Computed values

We ran GGA-PBE on tetragonal CuInSe2 (copper indium diselenide) in P-4m2 and found that its atomic volume is 25.4 Å^3/atom. As measured, CuInSe2 (I-42d) has a volume of 24.30 Å³/atom (293 K, diffraction).
When monoclinic CrN4Ti3 in C2/m is calculated with MACE-MPA-0 (machine-learned potential), the atomic volume is 9.2 Å^3/atom.
We ran GGA-PBE on cubic TlMnF3 (thallium manganese fluoride) in Pm-3m (+2.25% [001] uniaxial strain) and found that its atomic volume is 16.1 Å^3/atom.
When GeSi2N4 in Cc is calculated with GGA-PBEsol, the atomic volume is 10.3 Å^3/atom.
We ran GGA-PBEsol on orthorhombic AuGe2Ru in Pmn21 and found that its atomic volume is 16.2 Å^3/atom.
We ran PET-OMat-S (machine-learned potential) on Al4NP2As in R3m and found that its atomic volume is 18.7 Å^3/atom.
When hexagonal ordered In0.5Ga0.5S0.5Se0.5 in P-6m2 is calculated with PBE+D3(BJ), the atomic volume is 25.3 Å^3/atom.
We ran r²SCAN on hexagonal AsAuNa in P63/mmc and found that its atomic volume is 22.7 Å^3/atom.
When tetragonal ordered GaP0.5As0.25Sb0.25 in P-42m is calculated with AM05, the atomic volume is 22.8 Å^3/atom.
When monoclinic ordered ZnGe0.5Si0.5N2 in Pc is calculated with SevenNet-0 (machine-learned potential), the atomic volume is 11.1 Å^3/atom.
When trigonal Ba3O9SrTa2 in P-3m1 is calculated with GGA-PBEsol, the atomic volume is 15.4 Å^3/atom. Measurements on Ba3O9SrTa2 (P63/mmc) find a volume of 16.34 Å³/atom (diffraction).
We ran r²SCAN on PbFCl-type FISr and found that its atomic volume is 27.6 Å^3/atom.
When tetragonal O9Pb3Ti2Zr in P4/mmm is calculated with r²SCAN, the atomic volume is 13.0 Å^3/atom.
We ran GGA-PBE on tetragonal Al4Au4BaTa in P4mm and found that its atomic volume is 20.2 Å^3/atom.
When cubic CsO4Cl in F-43m is calculated with PBEsol+D3(BJ), the atomic volume is 18.8 Å^3/atom. When it is measured, the volume is 21.01 Å³/atom (diffraction).
When hexagonal TaN (tantalum mononitride) in P63mc is calculated with optB86b-vdW, the atomic volume is 13.0 Å^3/atom. Experimentally, TaN (P6/mmm) has a volume of 11.28 Å³/atom (diffraction).